First-principles data

Q: What does r2SCAN give for the rubidium lanthanum vanadium oxide RbLaVO4 (#129)?
A: The max. atomic spin moment m_s is 0.950 μ_B.

Task: estimate the PET-OMAD-S (machine-learned potential) result for Na2Zn2SiSe (#99).
Answer: elastic stiffness constant C44 5.62 GPa

Task: estimate the GW (G0W0 from PBE) result for NaInF4 (R-3m).
Answer: theoretical bandgap energy 7.8 eV

Q: What does LDA+U give for the hafnium zirconium oxide HfZrO4 (#7)?
A: The electron effective mass is 1.84 m0.

Task: estimate the GFN1-xTB (tight binding) result for Pb4SSeTe2 (#25) (+1.6% equibiaxial strain in (001), other strain components zero).
Answer: strain energy 8.188 meV per atom and ⟨σ_∥⟩ (tension positive) 2.948 GPa

Task: estimate the PBEsol result for W3MoO12 (P4/mmm).
Answer: modulus of rigidity (Hill average) 127.4 GPa, Hill Young's modulus E_H 325.0 GPa, elastic stiffness constant C11 628.1 GPa, elastic stiffness constant C12 48.16 GPa and elastic stiffness constant C13 46.21 GPa

Q: What does PBEsol give for the calcium cerium iron oxide CaCeFe2O6 (#155) (at 4 GPa)?
A: The max. atomic spin moment m_s is 2.407 μ_B.

Task: estimate the PBEsol result for an atomically thin sheet of InOCl.
Answer: electron affinity χ 4.9 eV

Task: estimate the SevenNet-0 (machine-learned potential) result for the zirconium niobium oxide Zr2NbO6 (#164).
Answer: lowest Γ-point phonon frequency excluding acoustic modes (imaginary reported as negative) 102.1 cm^-1

Q: What does PBEsol give for an atomically thin sheet of FeGaO2Br2?
A: The average nearest-neighbor distance is 2.114 Å, the vertical distance between the top and bottom atoms is 5.445 Å, the lattice constant a is 3.412 Å, the b lattice parameter is 3.693 Å and the mean distance d_avg of the 2 nearest atoms from the Br site is 2.495 Å.

Q: What does PET-MAD-S 1.6 (machine-learned potential) give for Ga4SbP3 (P-43m)?
A: The formation energy per atom is -0.4 eV per atom.

Task: estimate the HSE06@PBE result for Ca3SbN (Pm-3m).
Answer: theoretical bandgap energy 1.3 eV

Measurements on NaMgF3 (Pnma) find a formation enthalpy of -1716 kJ/mol (298 K).
Q: What does LDA give for neighborite (NaMgF3) (remark: doubtful: it includes the strain energy of another functional's geometry)?
A: The formation energy per atom is -3.5 eV per atom.

Q: What does PBEsol give for SnSiO4 (#3)?
A: The cell volume per atom is 15 Å³/atom.

Q: What does r2SCAN give for Pb2BeSn2Te5 (P4mm)?
A: The cell volume per atom is 30 Å³/atom.

When LiAlO2 (phase not stated) is measured, the formation enthalpy is -1188.7 kJ/mol (298 K).
Q: What does r2SCAN give for the lithium aluminum oxide LiAlO2 (#166) (remark: doubtful: it includes the strain energy of another functional's geometry)?
A: The formation energy per atom is -2.7 eV per atom.